| Formula | Symmetry | Case | Theory | Remark | Result | expt. |
|---|---|---|---|---|---|---|
| Zr3SSe5 | P3m1 | neutral O at an interstitial site, 36-atom host supercell, chemical potentials taken from the elemental phases | rVV10 | - | defect formation energy -1.81 eV | - |
| In3GaAl4P8 | P3m1 | Ge substituting for Al (site 2 of 4), 1 in 12 | optB88-vdW | doubtful | theoretical widest gap near the Fermi level 0.389 eV | - |
| ordered In0.125Ga0.875N | Pm | substitutional O on the N site (site 7 of 8), 1 of 16 replaced | DFT (PBEsol) | - | substitution energy -0.98 eV | - |
| V18CuNi2P3 | P3 | - | hybrid DFT (HSE06) | doubtful: it includes the strain energy of another functional's geometry | energy of mixing from V6NiP and V6CuP in the P3 structure -0.861 meV/atom | - |
| NpTe | Fm-3m | (1 1 0) surface plane, 8.6 Å slab | DFT (r2SCAN) | doubtful: it includes the strain energy of another functional's geometry | surface energy 0.39 J/m² | - |
| BaPdNiZn | R3m | substitutional La on the Ba site, 1 of 8 replaced | N12 | - | density of states within about 0.4 eV of the Fermi level 0.506 states/eV per atom | - |
| D019 Fe3Sn | P63/mmc | W substituting for Fe, 1 in 18 | DFT (r2SCAN) | - | lattice constant a 5.516 Å; lattice constant c 4.358 Å; mean distance from the doped site to its 12 nearest neighbours 2.733 Å; change in volume per atom 1.254 % | - |
| Zn8S3Te5 | Pm | Cu substituting for Zn (site 6 of 8), 1 in 16 | hybrid DFT (HSE06) | - | theoretical widest gap near the Fermi level 1.092 eV; theoretical gap between filled and empty levels 0.000 eV | - |
| CaPdIn6 | P4/mmm | - | DFT (r2SCAN) | - | density of states within about 0.4 eV of the Fermi level 0.311 states/eV per atom | - |
| paraelectric SbSI | - | substitutional Cd on the Sb site, 1 of 8 replaced | rVV10 | - | theoretical widest gap near the Fermi level 1.495 eV; theoretical gap between filled and empty levels 0.000 eV | undoped SbSI (paraelectric orthorhombic Pnma): band gap 1.89 eV (single crystal, 300 K, optical absorption spectroscopy) |
| orthorhombic CuGeO3 | - | 2D slab, 2 layers thick | HSE06+D3(BJ) | not the ground state | electron affinity 4.71 eV | - |
| CsRbAgSb | P21/m | neutral Cs vacancy, 32-atom cell | PBEsol+D3(BJ) | - | net spin moment of the cell 0.925 μB; largest spin moment on one atom 0.049 μB | - |
| Cu3In2 | P-3m1 | (0001) surface plane, 21.5 Å slab | vdW-DF3-opt1 | doubtful: it includes the strain energy of another functional's geometry | surface energy 1.11 J/m² | - |
| AgCu4 | C2/m | (0 0 1) surface plane, 12.4 Å slab | EAM (force field) | - | surface energy 1.54 J/m² | - |
| NiCu2Al2 | Cm | (0 1 0) surface plane, 7.1 Å slab | DFT (r2SCAN) | - | work function 4.48 eV | - |
| Y8PtSe3S4 | R-3m | - | DFT (r2SCAN) | - | lattice constant a 8.021 Å; lattice constant c 19.61 Å | - |
| Cd2OSe | Cmc2_1 | (1 0 0) surface plane, 5.6 Å slab | DFT (LDA) | doubtful: it includes the strain energy of another functional's geometry | surface energy 0.83 J/m² | - |
| TaNb4VC3 | P3m1 | neutral Ta-on-V antisite, 36-atom cell | DFT (r2SCAN) | - | mean outward shift of the defect site's first shell of neighbours 0.045 Å; largest shift of a host atom 0.049 Å | - |
| CsTlO2 | R-3m | (11-20) surface, 3.5 Å film | WC | - | electron affinity 2.57 eV | - |
| Pb5CdS6 | P-3m1 | (10-10) surface plane, 3.6 Å slab | hybrid DFT (HSE06) | - | mean distance to the nearest neighbour 2.614 Å; distance between the film's outermost nuclei 3.963 Å; shortest distance between two atoms 2.520 Å | - |
| BaTa2O6 | P4/mmm | neutral O vacancy (6-fold site), 36-atom cell | DFT (PBEsol) | doubtful: the moment doesn't fit the electron count, so bands are partly filled on this k-mesh | net spin moment of the cell 1.434 μB; largest spin moment on one atom 0.043 μB | - |
| stannite Cu2HgSiTe4 | I-42m | (1 0 0) surface plane, 12.2 Å slab | DFT (PBEsol) | - | surface energy 0.53 J/m² | - |
| K2CuNbSe4 | Fddd | (010) surface, 10.0 Å film | hybrid DFT (HSE06) | - | surface energy 0.21 J/m² | - |
| Cr3Ge | Pm-3n | Ga substituting for Ge, 25% Ga | LAK | - | density of states within about 0.4 eV of the Fermi level 0.738 states/eV per atom | - |
| LaIrAuAl5 | Imm2 | neutral Au vacancy, supercell size: 32 atoms | OFR2 | - | density of states within about 0.4 eV of the Fermi level 0.370 states/eV per atom | - |
| GaSF | - | substitutional I on the S site in a sheet, 1 of 12 replaced | AM05 | doubtful | work function 2.91 eV | - |
| AgCu9 | Pmmm | - | MACE-MPA-0 (machine-learned potential) | without LO-TO splitting | top optical phonon 228 cm⁻¹ | - |
| Ca2MnGaO5 | Cm | N substituting for O (next to 1 Ga), 1 in 20 | hybrid DFT (HSE06) | doubtful: it includes the strain energy of another functional's geometry | substitution energy 4.60 eV | - |
| PdAgO3 | Cmmm | substitutional C on the O site (3-fold site), 1 of 18 replaced | DFT (r2SCAN) | - | substitution energy 3.63 eV | - |
| Zr6Ni2LiCu3Al6 | P-6 | - | MACE-MPA-0 (machine-learned potential) | - | volume 16.5 Å³ per atom | - |
| In2Ga2BAs5 | Cm | (0 1 0) surface plane, 5.9 Å slab | DFT (PBEsol) | - | electron affinity 4.88 eV | - |
| CaB2C2 | I4/mcm | (100) surface, 8.0 Å film | DFT (LDA) | - | electron affinity 3.79 eV | - |